First-principles data

When N_O (site 2 of 7) in triclinic Ba1 Cd1 O7 P2 in P-1, triclinic (1 in 28) is calculated with HSE06, the theoretical maximum bandgap in the neighbourhood of the Fermi energy is 2.580 eV, the theoretical HOMO-LUMO gap is 2.580 eV, the net spin magnetic moment per cell is 1 Bohr magnetons and the max. atomic spin moment ms is 0.568 Bohr magnetons.
We ran HLE16 on a vanadium-on-Cd substitution in rhombohedral C1 Cd1 N2 in R-3m, rhombohedral (25% V) and found that its theoretical maximum bandgap in the neighbourhood of the Fermi energy is 1.050 eV and its theoretical HOMO-LUMO gap is 1.050 eV.
When trigonal Ag3 Mn3 Na3 S1 Te5 in P3, trigonal (far pair) is calculated with r²SCANh (remark: not the ground state), the theoretical maximum bandgap in the neighbourhood of the Fermi energy is 1.196 eV, the theoretical HOMO-LUMO gap is 1.196 eV, the net spin magnetic moment per cell is 30 Bohr magnetons and the max. atomic spin moment ms is 4.553 Bohr magnetons.
We ran HSE06 on Ga substituting for Cd (site 2 of 5) in Cd7ZnS8 in Amm2 (1 in 14) and found that its theoretical maximum bandgap in the neighbourhood of the Fermi energy is 1.989 eV and its theoretical HOMO-LUMO gap is 0.000 eV.
We ran BEEF-vdW on neutral V_Se (site 3 of 5) in rhombohedral Mg1 Se5 Te2 Zn6 in R3m, rhombohedral (42-atom cell) and found that its theoretical maximum bandgap in the neighbourhood of the Fermi energy is 0.548 eV and its theoretical HOMO-LUMO gap is 0.548 eV.
We ran HSE06 on a vanadium-on-Mo substitution in rhombohedral Cr1 F6 Mo1 in R-3, rhombohedral (1 in 4) and found that its theoretical maximum bandgap in the neighbourhood of the Fermi energy is 2.433 eV, its theoretical HOMO-LUMO gap is 2.433 eV, its net spin magnetic moment per cell is 23 Bohr magnetons and its max. atomic spin moment ms is 2.618 Bohr magnetons.
We ran HSE06 on Ra2ScSbO6 in Fm-3m and found that its theoretical maximum bandgap in the neighbourhood of the Fermi energy is 5.043 eV and its theoretical HOMO-LUMO gap is 5.043 eV.
When Cu2HfSSe2 in P-1 is calculated with r²SCAN50, the theoretical maximum bandgap in the neighbourhood of the Fermi energy is 3.851 eV and the theoretical HOMO-LUMO gap is 3.851 eV.
When Ga substituting for Cu in delafossite CuAlO2 in R-3m (1 in 7) is calculated with DD-RSH-CAM, the theoretical maximum bandgap in the neighbourhood of the Fermi energy is 2.541 eV and the theoretical HOMO-LUMO gap is 2.541 eV.
When BaW2O6 in C2/m is calculated with r2SCAN, the theoretical maximum bandgap in the neighbourhood of the Fermi energy is 1.582 eV and the theoretical HOMO-LUMO gap is 1.582 eV.
We ran HSE06 on triclinic H2 Hf1 Se2 in P-1, triclinic and found that its theoretical maximum bandgap in the neighbourhood of the Fermi energy is 1.377 eV and its theoretical HOMO-LUMO gap is 1.377 eV.
We ran DD-r²SCANH on P_O (4-fold site) in M-type LuTaO4 in C2/c, monoclinic (3.12% P) (remark: doubtful) and found that its theoretical maximum bandgap in the neighbourhood of the Fermi energy is 2.598 eV.
When neutral Li_i in orthorhombic ordered Cs0.6Li0.4Br in Imm2, orthorhombic (30-atom cell) is calculated with LDA (remark: doubtful: the moment doesn't fit the electron count, so bands are partly filled on this k-mesh), the theoretical maximum bandgap in the neighbourhood of the Fermi energy is 3.520 eV and the theoretical HOMO-LUMO gap is 0.000 eV.
We ran AK13 on K substituting for Sr in SrSiO3 in Pm-3m (1 in 8) and found that its theoretical maximum bandgap in the neighbourhood of the Fermi energy is 3.882 eV and its theoretical HOMO-LUMO gap is 0.000 eV.
We ran WC on Bi_Hg in rhombohedral Hg1 O2 Sr1 in R-3m, rhombohedral (1 in 7) and found that its theoretical maximum bandgap in the neighbourhood of the Fermi energy is 1.261 eV and its theoretical HOMO-LUMO gap is 0.301 eV.
When ScOF in Fddd is calculated with RS-DDH, the theoretical maximum bandgap in the neighbourhood of the Fermi energy is 7.729 eV and the theoretical HOMO-LUMO gap is 7.729 eV.
We ran HSE06 on In_Si in orthorhombic O3 Si1 Zn1 in Pnma, orthorhombic (12.5% In) and found that its theoretical maximum bandgap in the neighbourhood of the Fermi energy is 5.191 eV and its theoretical HOMO-LUMO gap is 0.000 eV.
We ran r²SCAN+D3(BJ) on triclinic ordered ZrS0.4Se1.6 in P-1, triclinic and found that its theoretical maximum bandgap in the neighbourhood of the Fermi energy is 0.685 eV and its theoretical HOMO-LUMO gap is 0.685 eV.
When In7GaP8 in Fmm2 is calculated with LDA, the theoretical maximum bandgap in the neighbourhood of the Fermi energy is 0.420 eV and the theoretical HOMO-LUMO gap is 0.420 eV.
We ran GW (G0W0@r²SCAN) on tetragonal Ca6 F1 N1 Sn2 in I4/mmm, tetragonal and found that its theoretical maximum bandgap in the neighbourhood of the Fermi energy is 0.940 eV and its theoretical HOMO-LUMO gap is 0.940 eV.
When undoped ZnSnAs2 (I-42d) is measured, the band gap is 0.7 eV. When Mg substituting for Sn in chalcopyrite ZnSnAs2 in I-42d (1 in 8) is calculated with HSE06, the theoretical maximum bandgap in the neighbourhood of the Fermi energy is 0.638 eV and the theoretical HOMO-LUMO gap is 0.000 eV.
We ran HSE12s on monoclinic In1 N3 Sc1 Y1 in P2/m, monoclinic and found that its theoretical maximum bandgap in the neighbourhood of the Fermi energy is 2.281 eV and its theoretical HOMO-LUMO gap is 2.281 eV.
We ran GW (G0W0@r²SCAN) on LiMnO2 in Fddd and found that its theoretical maximum bandgap in the neighbourhood of the Fermi energy is 3.274 eV and its theoretical HOMO-LUMO gap is 3.274 eV.
We ran rev-vdW-DF2 on Mg3Pb4Se7 in C2/m and found that its theoretical maximum bandgap in the neighbourhood of the Fermi energy is 0.752 eV and its theoretical HOMO-LUMO gap is 0.752 eV.
When K at the Rb position in RbH2SeI in No. 51 (1/8 substitution) is calculated with BLYP, the theoretical maximum bandgap in the neighbourhood of the Fermi energy is 3.520 eV and the theoretical HOMO-LUMO gap is 3.520 eV.
When Bi_Te in orthorhombic Sc2 Se2 Te1 in Immm, orthorhombic (1 in 9) is calculated with HSE06, the theoretical maximum bandgap in the neighbourhood of the Fermi energy is 0.716 eV, the theoretical HOMO-LUMO gap is 0.716 eV, the net spin magnetic moment per cell is 1 Bohr magnetons and the max. atomic spin moment ms is 0.399 Bohr magnetons.
When Bi_Sb (8-fold site) in orthorhombic Ba1 Ca1 Sb2 Zn1 in Cmc21, orthorhombic (1 in 12) is calculated with PBEsol+D3, the theoretical maximum bandgap in the neighbourhood of the Fermi energy is 0.209 eV and the theoretical HOMO-LUMO gap is 0.209 eV.
We ran PBEsol on Cl_Se (site 2 of 5) in rhombohedral Se5 Te2 Zn7 in R3m, rhombohedral (1 in 15) (remark: doubtful: it relaxed to a cell whose proportions differ from the given one's by over 8%) and found that its theoretical maximum bandgap in the neighbourhood of the Fermi energy is 0.306 eV and its theoretical HOMO-LUMO gap is 0.000 eV.
We ran HSE06+SOC on monoclinic Cd1 Mg3 Se6 Zn2 in Cm, monoclinic and found that its theoretical maximum bandgap in the neighbourhood of the Fermi energy is 2.527 eV and its theoretical HOMO-LUMO gap is 2.527 eV.
Experimentally, In0.5Ga0.5N (alloy, wurtzite, P63mc) has a band gap of 1.75 eV (film, 295 K, optical absorption). We ran PBEsol on monoclinic ordered In0.5Ga0.5N in Cc, monoclinic and found that its theoretical maximum bandgap in the neighbourhood of the Fermi energy is 0.499 eV and its theoretical HOMO-LUMO gap is 0.499 eV.
As measured, undoped Si (phase not stated) has a band gap of 1.12 eV (298 K, indirect, bulk). We ran AM05 on P substituting for Si (site 6 of 9) in Si in P21/m (1 in 36) and found that its theoretical maximum bandgap in the neighbourhood of the Fermi energy is 0.402 eV and its theoretical HOMO-LUMO gap is 0.000 eV.
When neutral V_Mo in trigonal Cs1 Fe1 Mo2 O8 in P-3m1, trigonal (36-atom cell) is calculated with HISS (remark: not the ground state; doubtful), the theoretical maximum bandgap in the neighbourhood of the Fermi energy is 3.888 eV.